formula; symmetry; case; experimental value; method; remark; result
L10 FePt; P4/mmm; under biaxial strain of -0.5% in the (001) plane; -; SevenNet-0 (machine-learned potential); -; wavenumber of the lowest-lying optical phonon at the Brillouin zone centre (negative if imaginary) 96.94 1/cm
CdMnSSe; R3m; under biaxial strain of +1% in the (0001) plane; -; DFT (PBEsol); -; V/N 19.5 A^3/atom
AlCuInMn; P4mm; -; -; r2SCAN meta-GGA; doubtful: it includes the strain energy of another functional's geometry; ΔEf -0.10 eV atom⁻¹
S2Sn; Fd-3m; uniaxial strain ∥ [110]: +2%; unstrained S2Sn (P-3m1): highest zone-centre phonon = 339 cm⁻¹ (single crystal, room-temperature far-infrared reflectivity); DFT (PBEsol); without LO-TO splitting; highest Γ-point phonon frequency 315 1/cm
AlAs6Ga3In2; P3m1; under biaxial strain of +0.5% in the (0001) plane; -; DFT (PBEsol); -; "unit-cell parameter a 4.127 Å; unit cell dimension c 20.13 Å; crystal density 5.121 g/cm3; mean NN distance 2.483 Å; shortest As–X distance (X in the first shell) 2.446 Å; distance from As to its farthest first-shell neighbor 2.629 Å"
α-quartz O2Si; -; under biaxial strain of +1% in the (11-20) plane; -; non-SCC DFTB (tight binding); -; "E_strained − E_unstrained 0.559 meV per atom; mean in-plane stress σ∥ (positive = tensile) 0.729 GPa"
As2CdO6; P-31m; under biaxial strain of -1.5% in the (0001) plane; -; HSE06@PBE; -; computed E_gap 4.19 eV
fluorite-type CoSi2; -; -; -; PET-MAD-S 1.6 (machine-learned potential); without LO-TO splitting; highest Γ-point phonon frequency 305 1/cm